Calculations on orthorhombic MoN₄Zn₃ (Pmn2₁) with rev-vdW-DF2 yield an orientationally averaged effective hole mass (harmonic average) of 1.506 m0.
Calculations on a 2D form of Bi₃SbSe₃Te₃ with DFT (r2SCAN) yield an orientationally averaged effective hole mass (harmonic average) of 0.489 m0.
Calculations on monoclinic N₂OTi₂ (Cc) with DFT-PBEsol yield an orientationally averaged effective hole mass (harmonic average) of 1.056 m0, a VRH shear modulus G of 96.90 GPa, a VRH Young's modulus of 255.1 GPa, a Poisson's ratio (Hill) of 0.317 and a longitudinal sound velocity vl (polycrystalline) of 8.945 km/s.
Calculations on MgZnF4 (Cmmm) with DFT-PBE (remark: doubtful) yield an orientationally averaged effective hole mass (harmonic average) of 2.846 m0.
With PBEsol+D3(BJ), we obtain for BiSbSe2Te (P2/m) an orientationally averaged effective hole mass (harmonic average) of 0.116 m0.
Calculations on rhombohedral KO₁₂P₃Sn₄ (R3c) with DFT-PBE yield an orientationally averaged effective hole mass (harmonic average) of 2.232 m0.
With DFT-PBEsol, we obtain for Cd4ZnTe5 (Imm2) an orientationally averaged effective hole mass (harmonic average) of 0.136 m0.
Calculations on rhombohedral CrSiTe₃ (R-3) with rev-vdW-DF2 yield an orientationally averaged effective hole mass (harmonic average) of 0.987 m0 and a highest spin moment of any atom of 3.021 μB. In experiments on it, the ordered moment is 2.86 μB (layered rhombohedral, single crystal, for Cr, 2 K, dc magnetization).
With mBJ, we obtain for orthorhombic AlNbO₄ (Cmmm) an orientationally averaged effective hole mass (harmonic average) of 1.942 m0.
With DFT-PBE, we obtain for KNaH2SeS (Pm) an orientationally averaged effective hole mass (harmonic average) of 0.979 m0.
With DFT (r2SCAN), we obtain for orthorhombic AlAs₄In₅P₂ (Pmm2) an orientationally averaged effective hole mass (harmonic average) of 0.126 m0 and a mixing enthalpy with respect to Pmm2 In₅AlP₆ and Pmm2 In₅AlAs₆ of 5.085 meV atom⁻¹.
With PBEsol+D3(BJ), we obtain for monoclinic GeNa₄S₆Si (Cm) an orientationally averaged effective hole mass (harmonic average) of 1.531 m0.
With SCAN, we obtain for monoclinic Al₂NbO₈Ta (Cm) an orientationally averaged effective hole mass (harmonic average) of 2.788 m0.
Calculations on trigonal ordered GaSe₀.₅S₀.₅ (P3m1) with GLLB-SC yield an orientationally averaged effective hole mass (harmonic average) of 0.435 m0.
With DFT-PBE, we obtain for Ge4TeS3 (R3m) (remark: doubtful) an orientationally averaged effective hole mass (harmonic average) of 0.517 m0.
With PBE+D3(BJ), we obtain for a 2D form of rhombohedral ordered InSe₀.₅S₀.₅ (R3m) (2-layer stack) an orientationally averaged effective hole mass (harmonic average) of 2.650 m0.